DFT results

Q: What does DFT-PBEsol give for Ti2Ni2AlSb (space group R3m) (-1.6% isotropic strain within the (0001) plane)?
A: The hole mass (harmonic mean over directions) is 0.700 m_e, the energy relative to the unstrained cell is 7.513 meV/atom and the mean in-plane stress, positive in tension is -4.586 GPa.

Q: What does GFN1-xTB (tight binding) give for WMo2S6 (space group Cm) (under uniaxial strain of -1.5% in the [010] direction)?
A: The energy relative to the unstrained cell is 1.982 meV/atom and the uniaxial stress, positive in tension is -2.502 GPa.

Q: What does SCAN give for C14 Laves phase ZrRu2?
A: The energy of formation is -0.5 eV per atom.

Q: What does PBE+U give for Sr2Co2VF12 (space group P-1)?
A: The largest spin moment on one atom is 2.780 μB.

Q: What does DFT-PBEsol give for Cs2AgSbCl6 double perovskite (space group Fm-3m) (+2% biaxial strain in the (110) plane) (remark: without LO-TO splitting)?
A: The top optical phonon is 262 cm⁻¹.
Experiment gives unstrained Cs2AgSbCl6 (Fm-3m) a highest zone-centre phonon of 288 cm⁻¹ (powder, Raman).

Q: What does DFT-r2SCAN give for InAl2GaP3Sb (space group P1)?
A: The volume is 24 Å³ per atom.

Q: What does DFT-PBEsol give for HgZnSe2 (space group P3m1) (+0.8% isotropic strain within the (10-10) plane)?
A: The energy relative to the unstrained cell is 0.796 meV/atom and the mean in-plane stress, positive in tension is 0.673 GPa.

Task: estimate the DFT-PBE result for CrNbN2 (space group P4/mmm) (+0.8% uniaxial strain along [001]).
Answer: net moment 0.6 μB per atom